Calculated properties

Formula; Symmetry; System; Theory; Remark; Average volume per atom [Å^3/atom]; experiment
Cd3S2Te; Cm; +1.5% biaxial strain in the (001) plane; HSE06; -; 29.1; -
orthorhombic Cu2SnTe3; #44; biaxially strained by +1% in the (010) plane; optB88-vdW; -; 30.9; -
cubic ScTaMoIr; #216; -; PET-OMat-S (machine-learned potential); -; 16.7; -
rhombohedral BaGa2In2O7; #155; -; N12; -; 19.8; -
orthorhombic Ti3Pd4Si4; #71; -; r2SCAN+rVV10; -; 14.9; -
hexagonal La5Ga3; #193; -; PBEsol; doubtful: it relaxed to a cell whose proportions differ from the given one's by over 8%; 29.0; La5Ga3 (P4/ncc): volume = 30.02 Å³/atom (diffraction)
orthorhombic LiCa5Cd5Sn; #44; -; PBEsol; -; 25.4; -
tetragonal Li2GeCl4; #139; -; rev-vdW-DF2; -; 25.1; -
orthorhombic SnGe3S4; #47; -; PBEsol; -; 20.2; -
Pb2BiNbO6; C2/m; -; SevenNet-0 (machine-learned potential); -; 15.6; -
orthorhombic C7H13Cl2N; #19; pressurized to 1 GPa; r2SCAN+D3(BJ); -; 8.6; C7H13Cl2N (P212121) at ambient pressure: volume = 9.96 Å³/atom (293 K, diffraction)
LiCr2IO6; R3; -; r2SCAN; -; 10.8; -